Within PBEsol, NiRh₃Al₄ (No. 229) is found to have a bulk modulus of 201 GPa.
K3AuO (Pm-3m) (-1% biaxial strain in the (001) plane) was studied in PBEsol, where its bulk modulus equals 23 GPa.
Mo₃Al (No. 221) was studied in PBEsol, where its density of states within about 0.2 eV of the Fermi level equals 0.789 states/eV per atom, its mean Fermi velocity equals 4.462 10⁵ m/s, its elastic constant C11 equals 206.2 GPa, its elastic constant C12 equals 237.5 GPa, its elastic constant C44 equals 79.84 GPa and its Drude plasma energy (mean over directions) equals 5.844 eV.
Within LDA, Cd₂BeSe₃ (No. 119) is found to have a lowest optical phonon at the zone centre (negative if imaginary) of 40.08 cm⁻¹.
VZn₃ (No. 221) (under an applied pressure of 8 GPa) was studied in PBEsol, where its elastic constant C44 equals 117.7 GPa, its Poisson's ratio (Hill average) equals 0.281, its longitudinal speed of sound in a polycrystal equals 5.982 km/s, its transverse speed of sound in a polycrystal equals 3.302 km/s and its elastic Debye temperature equals 470.0 K.
w-BN was studied in PET-OMat-S (machine-learned potential), where its mean lattice thermal conductivity at 300 K equals 644.6 W/(m K), its lattice thermal conductivity across the c axis at 300 K equals 666.7 W/(m K), its lattice thermal conductivity along the c axis at 300 K equals 600.4 W/(m K) and its mean lattice thermal conductivity at 300 K with a single isotope of each element equals 1208 W/(m K). Measurements on BN (cubic, F-43m) find a thermal conductivity of 6 W/(cm K) (300 K). Measurements on BN (hexagonal (α-BN), P63/mmc) find a thermal conductivity of 2.9 W/(m K) (along c). Measurements on BN (hexagonal, P63/mmc) find a thermal conductivity of 400 W/(m K) (in the basal plane).
fluorite-type PtAl₂ (No. 225) was studied in PBEsol, where its phonon-limited resistivity at 300 K equals 6.8 μΩ cm.
Within MS2, rutile ZnF₂ (No. 136) (under an applied pressure of 9 GPa) is found to have a calculated smallest direct gap of 3.678 eV. Experimentally, ZnF2 (P42/mnm) at ambient pressure has a band gap of 7.0 eV.
SrMg2N2 (P-3m1) was studied in CHGNet 0.3.0+D3(BJ) (machine-learned potential) (remark: without LO-TO splitting), where its highest zone-center phonon equals 465 cm⁻¹.
LaIrSi₃ (No. 107) (biaxially strained by +2% in the (001) plane) was studied in PBE, where its density of states within about 0.2 eV of the Fermi level equals 0.349 states/eV per atom, its energy relative to the unstrained cell equals 9.555 meV/atom and its mean in-plane stress, positive in tension equals 4.044 GPa.
Within MACE-MPA-0 (machine-learned potential), TaCo₂Al (No. 123) (remark: doubtful: it relaxed to a cell whose proportions differ from the given one's by over 8%) is found to have an elastic constant C44 of 76.75 GPa, a Poisson's ratio (Hill average) of 0.350, a longitudinal speed of sound in a polycrystal of 5.356 km/s, a transverse speed of sound in a polycrystal of 2.572 km/s and an elastic Debye temperature of 366.2 K.
ordered MoSb₀.₅P₀.₅ (No. 187) (fixed Mo₂AsP cell) was studied in PBEsol, where its phonon-limited resistivity at 300 K equals 13.5 μΩ cm.
Within PBEsol, NaH (Fm-3m) is found to have a volume of 13.8 Å³ per atom. In the lab, NaH (Fm-3m) shows a volume of 14.53 Å³/atom (diffraction).
Within Vashishta (force field), InP (biaxially strained by +2% in the (110) plane) is found to have an energy relative to the unstrained cell of 7.711 meV/atom and a mean in-plane stress, positive in tension of 2.409 GPa.
ReGa₂ (No. 194) was studied in PBEsol, where its volume equals 15.8 Å³ per atom.
InAl2PAs2 (I-4m2) (+1.5% biaxial strain in the (001) plane) was studied in GW (G0W0@PBE), where its calculated smallest direct gap equals 1.933 eV.
Within PBEsol, ZnGeN₂ (No. 166) is found to have a hole mass (harmonic mean over directions) of 0.621 m_e, a shear modulus (Hill average) of 101.7 GPa, a Young's modulus (Hill average) of 263.7 GPa, an elastic constant C11 of 446.2 GPa and an elastic constant C12 of 127.7 GPa.
wurtzite ZnO (P63mc) (+3.6% biaxial strain in the (0001) plane) was studied in PBEsol, where its strain normal to the (0001) plane equals -3.944 %.
tetragonal BaO₂ (No. 139) (under an applied pressure of 10 GPa) was studied in WC, where its calculated band gap equals 2.07 eV.
Within PBEsol, Cd₃PbF₈ (No. 221) is found to have an electron effective mass of 1.99 electron masses.
hexagonal close-packed Mg was studied in PBEsol (remark: without LO-TO splitting), where its highest zone-center phonon equals 261 cm⁻¹. Measurements on it find a highest zone-centre phonon of 7.23 THz (hcp, 290 K, Γ3+ mode, from force-constant fit to measured phonon data).
tetragonal Pt₂Si (under +1.12% shear between [100] and [001]) was studied in PBEsol, where its mean distance to the nearest neighbour equals 2.452 Å, its shortest distance from Pt to its first shell of neighbours equals 2.452 Å and its longest distance from Pt to its first shell of neighbours equals 2.970 Å.
Within LDA, ordered In₀.₇₅Ga₀.₂₅Sb (No. 215) is found to have a formation energy of -0.10 eV per atom.
Within PBEsol, TaVN (No. 156) (fixed TaNbN cell) is found to have a resistivity from phonons at 300 K (in the basal plane) of 22.36 μΩ cm, a resistivity from phonons at 300 K (along c) of 20.63 μΩ cm, an electron-phonon coupling constant λ of 0.389 and an electrons' mean free path at 300 K of 5.596 nm.